ordered Si$_{0.5}$Ge$_{0.5}$ (No. 25), biaxially strained by +1.6% in the (001) plane by PBE (remark: without LO-TO splitting) => highest optical phonon frequency at Γ 446 1/cm; vs experiment: Si0.5Ge0.5 (diamond-type random alloy, Fd-3m): highest zone-centre phonon = 490 cm⁻¹ (film, 300 K, Raman scattering)
PbFe$_{2}$ZrO$_{6}$ (No. 146) by PBE (remark: doubtful) => harmonic average of the effective mass of holes over crystal directions 1.870 m₀
ordered ZrGe$_{0.5}$Si$_{1.5}$ (No. 12) by PBE => ΔE$_{f}$ -0.65 eV per atom
ordered PtGe$_{0.5}$Si$_{0.5}$ (No. 11) by revTPSS => electronic DOS in a window of about ±0.2 eV centered on the Fermi energy 0.261 states/eV per atom